First-principles data

rhombohedral Al1 C1 O1 Sc1 (R-3m) was studied in DFT (r2SCAN), where its mean Bader basin volume (Sc) equals 8.8 Å³, its mean Bader basin volume (Al) equals 4.2 Å³, its mean Bader basin volume (C) equals 19.4 Å³ and its mean Bader basin volume (O) equals 14.0 Å³. Within DFT (r2SCAN), trigonal Cu7 Te4 (P-3m1) is found to have a volume of 20 Å³ per atom. When Cu7 Te4 (P3m1) is measured, the volume is 19.49 Å³/atom (diffraction).